DFT results

1. InRbSb4 (C2): HSE calculated smallest direct gap 1.60 eV
2. aluminum orthoborate (C2/m): HSE calculated smallest direct gap 8.46 eV
3. rock-salt CaSe (Fm-3m): HSE06+D3 calculated smallest direct gap 3.95 eV, crystal density 3.98 g/cm³ [measured: smallest direct gap = 4.9 eV (NaCl type, single crystal, 2 K, direct gap at X point), density = 3.8 g/cm³ (cubic, 298 K)]
4. Sb2SeTe2 (P-3m1): HSE calculated smallest direct gap 0.42 eV [measured: Sb2SeTe2 (alloy, R-3m): band gap = 0.42 eV (98 K, FTIR)]
5. Cs2RbTa3O6(BO3)2 (Amm2): HSE calculated smallest direct gap 4.43 eV, calculated electronic band gap E_g with SOC included 4.16 eV
6. GeMg4Se5 (I4/m): HSE calculated smallest direct gap 1.78 eV, calculated electronic band gap E_g with SOC included 1.54 eV
7. Cu2In2S5Sn (P1): HSE calculated smallest direct gap 1.71 eV
8. CsHf6O13Rb (Cm): HSE calculated smallest direct gap 6.40 eV
9. CdMgSb4 (C2): HSE calculated smallest direct gap 0.67 eV
10. Br3I3Zn2 (C2): r2SCANh calculated smallest direct gap 2.96 eV, calculated electronic band gap E_g with SOC included 2.65 eV, crystal density 4.14 g/cm³, decomposition energy (negative if stable) 5 meV/atom
11. CaGe2O5 (Pbam): r2SCANh calculated smallest direct gap 4.79 eV, crystal density 5.12 g/cm³, decomposition energy (negative if stable) -10 meV/atom [measured: CaGe2O5 (phase not stated): density = 4.86 g/cm³]
12. As3PSn2 (Pbam): HSE calculated smallest direct gap 1.07 eV, crystal density 5.01 g/cm³
13. AlAs2B (I-42d): HSE calculated smallest direct gap 1.46 eV, calculated electronic band gap E_g with SOC included 1.36 eV
14. F4Ga2O (P-1): HSE calculated smallest direct gap 5.28 eV
15. BaSr3Si2O8 (P-1): HSE calculated smallest direct gap 6.39 eV
16. BaO6RbWY (F-43m): HSE calculated smallest direct gap 3.97 eV
17. B4NiO7 (Ama2): r2SCAN+U calculated smallest direct gap 4.06 eV
18. LiLa2VO6 (P21/c): HSE calculated smallest direct gap 3.29 eV
19. SrAl2Ge2As2 (R-3m): HSE calculated smallest direct gap 1.01 eV
20. La3Co2Ga3O12 (Ia-3d): HSE calculated smallest direct gap 3.95 eV, calculated electronic band gap E_g with SOC included 3.95 eV
21. Dy2Ga2NiO11Sr4 (C2/m): HSE (remark: 4f levels left out) calculated smallest direct gap 4.32 eV
22. K2N4O3 (P-42_1m): HSE calculated smallest direct gap 3.57 eV
23. olivine-type Mg2Se4Sn: HSE calculated smallest direct gap 2.37 eV
24. SbBrF2 (Cmc21): HSE calculated smallest direct gap 4.80 eV, calculated electronic band gap E_g with SOC included 4.55 eV